{"compound": "Ti4RuAu", "space_group": "P4/mmm", "system": "+2.4% uniaxial strain along [001]", "method": "PBEsol", "mean atomic volume [Å³/atom]": 15.8}
{"compound": "IrNiZn6", "space_group": "#25", "method": "optPBE-vdW", "mean atomic volume [Å³/atom]": 14.0}
{"compound": "Ti6Ga2C", "space_group": "Fm-3m", "method": "optPBE-vdW", "mean atomic volume [Å³/atom]": 15.4}
{"compound": "AuPd2Sn2", "space_group": "Pmma", "method": "PET-OMat-S (machine-learned potential)", "mean atomic volume [Å³/atom]": 19.6}
{"compound": "BaAg2IrF8", "space_group": "P2/m", "system": "+3% biaxial strain in the (100) plane", "method": "PBEsol", "mean atomic volume [Å³/atom]": 15.8}
{"compound": "B35 FeGe", "experiment": "FeGe (P213): volume 12.89 Å³/atom (diffraction)", "method": "r2SCAN", "remark": "doubtful", "mean atomic volume [Å³/atom]": 14.8}
{"compound": "V7Pd", "space_group": "I4/mmm", "method": "PBEsol", "mean atomic volume [Å³/atom]": 13.1}
{"compound": "Pt3Si", "space_group": "Pm-3m", "method": "r2SCAN", "mean atomic volume [Å³/atom]": 14.6}
{"compound": "Ba4SrO5", "space_group": "#87", "method": "HSE06", "mean atomic volume [Å³/atom]": 20.3}
{"compound": "gamma-PbGe4O9", "system": "uniaxial [100] strain of +2.4%", "experiment": "unstrained PbGe4O9 (C2): volume 12.59 Å³/atom (diffraction)", "method": "PBEsol", "mean atomic volume [Å³/atom]": 12.9}
{"compound": "InGa4Sb5", "space_group": "#44", "method": "PET-OMat-S (machine-learned potential)", "mean atomic volume [Å³/atom]": 31.2}
{"compound": "Ti3NbRu3Co", "space_group": "#38", "method": "r2SCAN", "mean atomic volume [Å³/atom]": 14.6}